DFT results

| Compound | Space group | System | Theory | Remark | Result | expt. |
|---|---|---|---|---|---|---|
| HfNbN$_{2}$ | P$\bar{3}$m1 | - | SevenNet-0 (machine-learned potential) | without LO-TO splitting | highest zone-center phonon 590 cm-1 | - |
| Ag$_{2}$SbPS$_{4}$ | C2/m | - | DFT-PBE | doubtful: it includes the strain energy of another functional's geometry | formation energy -0.01 eV/atom | - |
| cubic molybdenum monocarbide | - | - | DFT-PBE | without LO-TO splitting | highest zone-center phonon 377 cm-1 | - |
| alpha-cristobalite-like carbon dioxide | - | (001) in-plane biaxial strain of -2.4% | DFT-PBEsol | - | electron effective mass 0.86 m_e | - |
| AgGaSe2 | I-42d | on the lattice of AgGaS2 | DFT-PBE | - | mean distance to the nearest neighbour 2.395 Å; mean distance from the Se site to its 4 nearest neighbours 2.437 Å | - |
| CuAu-ordered copper indium diselenide | - | (001) in-plane biaxial strain of +1% | rSCAN | - | volume 24.7 Å³/atom | unstrained CuInSe2 (I-42d): volume 24.26 Å³/atom (diffraction) |
| ordered In$_{0.25}$Al$_{0.75}$P$_{0.5}$As$_{0.5}$ | Pmm2 | at 1 GPa | GLLB-SC | - | calculated smallest direct gap 2.312 eV | - |
| ordered Na$_{0.5}$Li$_{0.5}$Te | P6$_{3}$/mmc | (0001) in-plane biaxial strain of -0.75% | DFT-PBE | - | volume 28.4 Å³/atom | - |
| tungsten (W) | - | - | EAM (force field) | - | shear modulus (Hill average) 158.5 GPa; Young's modulus (Hill average) 405.9 GPa; elastic constant C11 514.8 GPa; elastic constant C12 204.8 GPa; elastic constant C44 160.9 GPa; Poisson's ratio (Hill average) 0.280 | shear modulus 150 GPa, Young's modulus 407 GPa (wire), C11 533 GPa (bcc), C12 198 GPa (bcc), C44 151 GPa (bcc, single crystal, 298 K), Poisson's ratio 0.28 (polycrystal, 295 K) |
| potassium manganese fluoride (KMnF$_{3}$) | P4/mmm | lattice fixed to that of KFeF$_{3}$ | DFT (LDA) | - | magnetic moment 0.00 μB/atom | - |
| ScBiMn$_{2}$O$_{6}$ | R3 | [0001] axis strained uniaxially by +2.4% | DFT (LDA) | - | magnetic moment 0.80 μB/atom | - |
| zirconium germanate (ZrGeO$_{4}$) | P$\bar{4}$m2 | - | DFT-PBEsol | doubtful | hole mass (harmonic mean over directions) 1.535 m_e | - |
| Cd2Sc2InGaO8 | C2/m | -3% biaxial strain in the (010) plane | PET-OMat-S (machine-learned potential) | - | volume 12.9 Å³/atom | - |
| FeCoNiPt | P4/mmm | - | rSCAN | - | density of states within about 0.2 eV of the Fermi level 0.498 states/eV per atom; spin polarisation near the Fermi level -38.90 %; largest spin moment on one atom 3.127 μB | - |
| Ruddlesden-Popper Sr2SnO4 | I4/mmm | +0.8% biaxial strain in the (110) plane | DFT-PBEsol | - | volume 14.9 Å³/atom | - |
| Li$_{2}$BiNbO$_{6}$ | Amm2 | [010] axis strained uniaxially by -1.5% | DFT-PBE | doubtful: the gap is so narrow that the bands may be inverted | hole mass (harmonic mean over directions) 3.500 m_e | - |
| RbYTiO4 | I4mm | on the lattice of RbLaTiO4 | DFT-PBEsol | - | mean distance to the nearest neighbour 2.165 Å; mean distance from the Y site to its 8 nearest neighbours 2.508 Å | - |
| aluminum arsenide (AlAs) | - | - | DFT-PBEsol | - | density 3.695 g/cm³; mean distance to the nearest neighbour 2.459 Å; lattice constant a 5.680 Å; mean distance from the As site to its 4 nearest neighbours 2.459 Å | density 3.73 g/cm³ (300 K), a = 5.662 Å (cubic) |
| CaMg$_{3}$H$_{8}$ | Immm | at 6 GPa | DFT-PBEsol | - | electron effective mass 0.53 m_e | - |
| HgNd$_2$GeO$_6$ | P4/mmm, No. 123 | - | MACE-MPA-0 (machine-learned potential) | - | lowest optical phonon at the zone centre (negative if imaginary) -283.5 cm⁻¹ | - |
| ordered Ga$_{0.5}$Al$_{0.5}$Sb | R3m | - | DFT (LDA) | - | density 4.989 g/cm³; mean distance to the nearest neighbour 2.633 Å | - |
| HfNb$_{2}$CN$_{2}$ | P3m1 | - | r2SCAN+rVV10 | - | density of states within about 0.2 eV of the Fermi level 0.392 states/eV per atom | - |
| 2H-tin disulfide | P$\bar{3}$m1 | (0001) in-plane biaxial strain of -1.6% | PBE+D3(BJ) | - | energy relative to the unstrained cell 5.638 meV/atom; mean in-plane stress, positive in tension -2.519 GPa | - |
| Sc$_{3}$Al$_{2}$InN$_{6}$ | P$\bar{1}$ | P$\bar{1}$ ordering, 36% unlike pairs | LAK | doubtful: it includes the strain energy of another functional's geometry | formation energy -1.36 eV/atom | - |
| MnTi2SnO6 | R3 | -1% biaxial strain in the (0001) plane | DFT-PBE | - | largest spin moment on one atom 4.368 μB | - |
| B-tantalum pentoxide | - | (001) in-plane biaxial strain of +1.2% | DFT-PBEsol | - | hole mass (harmonic mean over directions) 4.903 m_e; energy relative to the unstrained cell 2.659 meV/atom; mean in-plane stress, positive in tension 3.233 GPa | - |
| Fe$_{2}$PtNi | Pmmm | +4.5% (010) biaxial strain, out-of-plane dimension fixed | DFT (LDA) | - | magnetic moment 1.69 μB/atom | - |
| ordered WS$_{1.5}$Se$_{0.5}$ | Cm | (100) in-plane biaxial strain of -2% | PBE0 | - | calculated smallest direct gap 2.590 eV | - |
| MgGeP2 | R-3m | - | DFT-r2SCAN | - | density of states within about 0.2 eV of the Fermi level 0.439 states/eV per atom; mean Fermi velocity 5.704 10⁵ m/s | - |
| potassium metavanadate (KVO$_{3}$) | Pbcm | - | PBE+U | - | formation energy -2.42 eV/atom | formation enthalpy -1170 kJ/mol (orthorhombic) |
| antifluorite magnesium germanide | Fm$\bar{3}$m | - | DFT-r2SCAN | - | density 3.110 g/cm³; mean distance to the nearest neighbour 2.760 Å; lattice constant a 6.374 Å; mean distance from the Ge site to its 8 nearest neighbours 2.760 Å | density 3.08 g/cm³ (antifluorite), a = 6.394 Å (295 K, powder X-ray diffraction) |
| CdZn5OTe5 | P3m1 | - | DFT-PBEsol | - | formation energy -0.38 eV/atom | - |